DFT results

We ran SevenNet-l3i5+D3(BJ) (machine-learned potential) on MgSiN$_2$ in Cm, monoclinic (cell parameters taken from MgGeN$_2$) and found that its shear modulus (Hill average) is 89.29 GPa, its Young's modulus (Hill average) is 212.5 GPa, its Poisson's ratio (Hill average) is 0.190, its longitudinal speed of sound in a polycrystal is 9.098 km/s, its transverse speed of sound in a polycrystal is 5.627 km/s and its elastic Debye temperature is 810.7 K. When unstrained MgSiN2 (Pna21) is measured, the shear modulus is 113 GPa (powder), the Young's modulus is 281 GPa (powder), the Poisson's ratio is 0.246 (powder), the longitudinal speed of sound is 10.33 km/s (polycrystal), the transverse speed of sound is 5.99 km/s (polycrystal) and the Debye temperature is 900 K (polycrystal, from elastic constants). When NaSbTe$_2$ in P1, triclinic (ordering with P1 symmetry, 58% of pairs unlike) is calculated with PET-OMat-S (machine-learned potential), the shear modulus (Hill average) is 10.92 GPa, the Young's modulus (Hill average) is 26.97 GPa, the highest zone-centre vibration of the computed cell is 171.7 cm⁻¹, the energy relative to the C2/c order is 9.412 meV/atom, the Poisson's ratio (Hill average) is 0.235 and the longitudinal speed of sound in a polycrystal is 2.521 km/s. We ran PET-OMat-S (machine-learned potential) on K$_2$MnF$_5$ (potassium manganese fluoride) in P4/mmm, tetragonal (remark: not the ground state) and found that its shear modulus (Hill average) is 7.67 GPa, its Young's modulus (Hill average) is 20.60 GPa, its elastic constant C11 is 37.59 GPa, its elastic constant C12 is 4.63 GPa, its elastic constant C13 is 11.03 GPa and its elastic constant C33 is 84.02 GPa. We ran PET-OMat-S (machine-learned potential) on Pt$_8$GaGe$_2$ (platinum gallium germanide) in Immm, orthorhombic and found that its shear modulus (Hill average) is 42.69 GPa, its Young's modulus (Hill average) is 119.0 GPa, its Poisson's ratio (Hill average) is 0.393, its longitudinal speed of sound in a polycrystal is 3.790 km/s, its transverse speed of sound in a polycrystal is 1.589 km/s and its elastic Debye temperature is 213.0 K.